Neutral H at an interstitial site (Hᵢ) in TaNb₃PN₃ in Pm, no. 6 (relative to the pure elements, supercell of 32 atoms) was studied in r²SCAN, where its E$_{f}$ equals 0.30 eV. A neutral Zn-on-Mg antisite in Mg2ZnO3 in C2/m (under -1% of biaxial strain in the (11-20) plane ({110} on the underlying cubic axes), 24-atom cell) was studied in PBE+D3(BJ), where its calculated widest gap in the density of states around E$_{F}$ equals 2.766 eV and its calculated energy of the lowest unoccupied state relative to the highest occupied state equals 2.766 eV. WSTe in R3m was studied in PBE+D3(BJ), where its a equals 3.326 Å, its lattice constant c equals 19.31 Å, its mass per unit volume equals 9.246 g/cm3, its mean NN distance equals 2.523 Å and its average interlayer distance d equals 6.438 Å. A neutral Co vacancy (site 2 of 2) in TaNbCo6 in P-6m2 (24-atom cell, from the pure elements) was studied in PET-OMat-S (machine-learned potential), where its E$_{f}$ equals 1.85 eV. BN in P-6m2 was studied in DFT-LDA, where its CBM effective mass equals 0.72 mₑ. Within LAK, a (010)-oriented orthorhombic PbF$_{2}$ surface (t$_{film}$ = 5.8 Å) (remark: doubtful: it includes the strain energy of another functional's geometry) is found to have a surface formation energy of 0.48 J/m². The (11-20) surface of Cd2SSe in P3m1 (6.4 Å film) was studied in GGA-PBE, where its mean NN distance equals 2.546 Å, its film thickness (nucleus to nucleus) equals 4.726 Å and its closest atom–atom distance equals 2.480 Å. Experimentally, bulk ZnS (sphalerite, F-43m) has a band gap of 3.54 eV (298 K). Within PBE0@PBE, a (110)-oriented zinc-blende ZnS surface in F-43m (t$_{film}$ = 3.8 Å) is found to have a calculated VBM–CBM gap of 4.76 eV. In the lab, RuSi (P213) shows a band gap of 0.31 eV (activated resistivity). Within HSE, FeSi-type RuSi in P2$_{1}$3 (remark: doubtful: the step to a band edge, which was taken from another method's bands, may not hold here) is found to have a calculated E$_{g}$^dir of 0.745 eV. a (11-20)-oriented BiNaS$_{2}$ surface in R-3m (t$_{film}$ = 8.1 Å) was studied in GGA-PBEsol, where its mean NN distance equals 2.621 Å, its film thickness (nucleus to nucleus) equals 5.946 Å and its closest atom–atom distance equals 2.561 Å. An atomically thin sheet of GaS in P6$_{3}$mc (thickness 1 layer) was studied in PBE+D3(BJ), where its mean NN distance equals 2.344 Å, its thickness between the outermost atoms equals 4.635 Å and its a equals 3.591 Å. a (100)-oriented α-cristobalite-like CO$_{2}$ surface (t$_{film}$ = 8.2 Å) was studied in DFT-LDA, where its calculated E$_{g}$^dir equals 5.021 eV. AlGaAsSb in P3m1 was studied in GGA-PBE, where its a equals 4.233 Å, its lattice constant c equals 6.966 Å, its mass per unit volume equals 4.508 g/cm3, its mean NN distance equals 2.549 Å and its closest atom–atom distance equals 2.496 Å. Within GGA-PBEsol, a (10-10)-oriented SnKAs surface in P6$_{3}$mc (t$_{film}$ = 10.7 Å) is found to have a surface formation energy of 0.60 J/m². Within GGA-PBEsol, the point defect Si$_{P}$ in HgNa$_{4}$P$_{2}$ in R-3m (1 out of 8) (remark: doubtful: the moment doesn't fit the electron count, so bands are partly filled on this k-mesh) is found to have a net spin magnetization integrated over the cell of 0.778 μB and a highest spin magnetic moment among all atomic sites of 0.133 μB. B substituting for C in TiNbC2 in R-3m (7.14% B) was studied in GGA-PBEsol, where its near-Fermi-level density of states (DOS, window half-width ≈ 0.4 eV) equals 0.307 states/eV per atom.